First-principles data

We ran SOGGA11 on ordered Sn1.5Ge1.5Pb in R3m and found that its volume is 31.8 Å³/atom.
We ran SCAN+rVV10 on Al5N2P3 in Imm2 and found that its volume is 15.6 Å³/atom.
We ran SevenNet-l3i5 (machine-learned potential) on ordered Zr0.75Ti0.25O2 in P-43m and found that its volume is 11.3 Å³/atom.
We ran r2SCAN+D3(BJ) on SiF4 in I-43m (at 8 GPa) and found that its volume is 11.3 Å³/atom. In the lab, SiF4 (I-43m) at ambient pressure shows a volume of 15.83 Å³/atom (diffraction).
When titanium vanadium carbide (Ti2V2C3) in I4/mmm is calculated with GGA-PBEsol, the volume is 10.4 Å³/atom.
We ran PET-OMat-S (machine-learned potential) on InAlPSb in P2_1/m and found that its volume is 23.5 Å³/atom.
When Ti8Fe3Ni intermetallic in P422 is calculated with HSE06, the volume is 14.8 Å³/atom.
When calcium lanthanum niobium oxide (Ca2LaNbO6) in R3 ((0001) biaxial strain, ε = +2%) is calculated with r²SCAN, the volume is 14.7 Å³/atom.
We ran PET-OMat-S (machine-learned potential) on GaAl3N2Sb2 in P3m1 and found that its volume is 18.3 Å³/atom.
When TaRhNiCu intermetallic in I-4m2 is calculated with r2SCAN+rVV10, the volume is 13.1 Å³/atom.
We ran HSE06 on InGa4P4Sb in Cm and found that its volume is 22.9 Å³/atom.
When CsK2OI in P4/mmm is calculated with GGA-PBEsol, the volume is 33.0 Å³/atom.